Ti2Pd2GaBi in I-42d, tetragonal; r2SCAN; hole mass (harmonic mean over directions): 0.910 m_e
NaZr2VF11 in C2/m, monoclinic, oxygen-for-fluorine substitution (O_F) (site 4 of 5), site fraction 1/22; rMS-RPBEl (remark: doubtful: it includes the strain energy of another functional's geometry); substitution energy: 1.52 eV
Sr2Ag2ZrS5 in C2/m, monoclinic, (0 1 0) facet, thickness t = 3.9 Å; TASK; ionization energy: 6.10 eV
InAlBP3 in P3m1, trigonal, (11-20) facet, thickness t = 5.6 Å; r²SCAN+D4; calculated band gap: 0.78 eV
CsPbBiCl6 in P312, trigonal, neutral interstitial cesium (Cs_i), 27 atoms/cell; r2SCAN; net spin moment of the cell: 1 μB; largest spin moment on one atom: 0.116 μB
Ba2Sc2O5 in P4/mmm, tetragonal, strontium-for-barium substitution (Sr_Ba) (8-fold site), site fraction 1/8; N12; calculated widest gap near the Fermi level: 1.821 eV; calculated gap between filled and empty levels: 1.821 eV
PbSnS2 in R-3m, rhombohedral, copper-for-tin substitution (Cu_Sn), site fraction 1/8; r2SCAN; substitution energy: 0.68 eV
Hf3Rh3Ni2B in P-62m, neutral B-on-Ni antisite, 27-atom cell, from the pure elements; r²SCAN+rVV10; formation energy: 0.65 eV
Cd8S5Te3 in Cm, monoclinic, neutral tellurium vacancy (V_Te) (site 3 of 3), 32 atoms/cell; r2SCAN; calculated widest gap near the Fermi level: 0.797 eV; calculated gap between filled and empty levels: 0.797 eV
HgZn2SSe2 in Cm, monoclinic, neutral sulfur vacancy (V_S), 36-atom supercell, referenced to the pure elements; PBEsol; formation energy: 2.26 eV
VRuMo2O10 in P4, tetragonal, neutral oxygen vacancy (Vac_O) (next to 2 Ru), 28 atoms/cell; r2SCAN; density of states within about 0.4 eV of the Fermi level: 0.250 states/eV per atom; spin polarisation near the Fermi level: 44.63 %; net spin moment of the cell: 3.994 μB; largest spin moment on one atom: 0.710 μB
Ag2Ga3Al6 in R-3m, rhombohedral, neutral gallium vacancy (V_Ga) (site 2 of 2), 44 atoms/cell; r2SCAN; density of states within about 0.4 eV of the Fermi level: 0.351 states/eV per atom
Sr2Ni3 in Immm, (100) surface, 4.2 Å film; HSE06; calculated band gap: 0.00 eV
Hf3S2Te4 in P3m1, trigonal, iodine-for-tellurium substitution (I_Te) (site 1 of 4), site fraction 1/16; BEEF-vdW; substitution energy: -0.24 eV
Hf2Fe3Sn in P63/mmc, hexagonal, neutral hafnium vacancy (V_Hf), 36-atom supercell, referenced to the pure elements; PET-OMat-S (machine-learned potential); formation energy: 2.70 eV
VTe2H in R3m, rhombohedral, two-dimensional crystal, layer count 1; HSE06+D3; calculated band gap: 1.51 eV
In4Ga4As3Sb5 in Pmm2, orthorhombic, selenium-for-arsenic substitution (Se_As) (site 3 of 3), site fraction 1/6; SOGGA; calculated gap between filled and empty levels: 0.000 eV
Mn2Au3 in Fmmm, neutral Mn-on-Au antisite (14-fold site), 30-atom cell; HSE06; density of states within about 0.4 eV of the Fermi level: 0.277 states/eV per atom; spin polarisation near the Fermi level: -2.82 %; net spin moment of the cell: 4.635 μB; largest spin moment on one atom: 4.460 μB
H2NiC2N4 in Pnnm, Bi substituting for Ni, 1 in 4; DD-RSH-CAM; calculated gap between filled and empty levels: 2.491 eV; net spin moment of the cell: 5 μB; largest spin moment on one atom: 1.832 μB
Sr2Nb2O7 (strontium pyroniobate) in Cmcm, orthorhombic; SevenNet-l3i5 (machine-learned potential); volume: 14.6 Å³/atom; vs lab value: Sr2Nb2O7 (Cmc21): volume 13.58 Å³/atom (diffraction)
Y3As2PO12 in C222, orthorhombic; r2SCAN (remark: doubtful: the cell and its end members may not have kept one structure); energy of mixing from YPO4 and YAsO4 in the P6222 structure: 1.683 meV/atom
MoSeTe in P63mc, hexagonal, two-dimensional crystal, layer count 1; HSE06; calculated smallest direct gap: 1.782 eV; hole mass (harmonic mean over directions): 0.698 m_e
Ba2In5Ga3 in P-4m2, tetragonal, neutral gallium vacancy (V_Ga) (4-fold site), 30-atom supercell, referenced to the pure elements; BEEF-vdW (remark: doubtful: it includes the strain energy of another functional's geometry); formation energy: 0.59 eV
Ga8Te5SeS2 in Pm; r²SCAN+D3(BJ); mean distance from Se to its 3 nearest neighbours: 2.481 Å; mean distance from S to its 3 nearest neighbours: 2.393 Å
CoIrIn4 in I422, tetragonal; PBEsol+DMFT; largest lasting moment of a d shell in the paramagnet: 0.387 μB; largest instantaneous moment of a d shell: 1.440 μB; mass enhancement of the quasiparticles: 1.363
SrMgLaIn in F-43m; OFR2 (remark: doubtful: it includes the strain energy of another functional's geometry); formation energy: -0.33 eV/atom
FePt2Ga in I4/mmm, tetragonal, neutral gallium-on-platinum antisite defect (Ga_Pt), 32 atoms/cell; r²SCAN-L; density of states within about 0.4 eV of the Fermi level: 0.629 states/eV per atom; spin polarisation near the Fermi level: -57.39 %; net spin moment of the cell: 25.63 μB; largest spin moment on one atom: 2.970 μB
Sr3ZrFe2O9 in P-3m1, trigonal, neutral oxygen vacancy (V_O) (next to 1 Fe and 1 Zr), 45-atom supercell, referenced to the pure elements; BEEF-vdW (remark: doubtful: it includes the strain energy of another functional's geometry); formation energy: 2.04 eV
Mn2HfWO8 in Cmmm, orthorhombic; PBEsol+U (remark: not the ground state); calculated widest gap near the Fermi level: 0.770 eV; calculated gap between filled and empty levels: 0.770 eV
Mg2Ir5B2As in P4/mbm, tetragonal, gallium-for-boron substitution (Ga_B), site fraction 1/12; optB88-vdW; density of states within about 0.4 eV of the Fermi level: 0.315 states/eV per atom
CuAuSn in F-43m, cubic, (1 1 0) facet, thickness t = 8.6 Å; HSE06 (remark: doubtful); work function: 4.48 eV
InGa5PAs5 in P2, monoclinic, selenium-for-arsenic substitution (Se_As) (site 3 of 3), site fraction 1/10; BEEF-vdW (remark: doubtful: it includes the strain energy of another functional's geometry); substitution energy: 0.07 eV